r2SCAN predicts that TlIn₂AlF₆ [I4/mmm] has an average volume per atom of 17.5 A^3/atom.
r2SCAN gives CoNiAl6 [Pmc21] a theoretical band gap of 0.00 eV.
r2SCAN gives KScF₄ [Cmcm] an average volume per atom of 16.8 A^3/atom. Experiment gives KScF4 (C2/m) a volume of 16.71 Å³/atom (293 K, diffraction).
r²SCAN+rVV10 predicts that PbS2O7 [P-1] has a ρ of 4.80 g cm⁻³ and a cohesive energy of 4.40 eV/atom.